Computed values

[rev-vdW-DF2] 2H-SiC (space group P63mc), -1.5% uniaxial strain along [11-20]: cell volume per atom = 10.4 Å³ per atom; vs lab value: unstrained SiC (P63mc): volume = 10.34 Å³/atom (diffraction)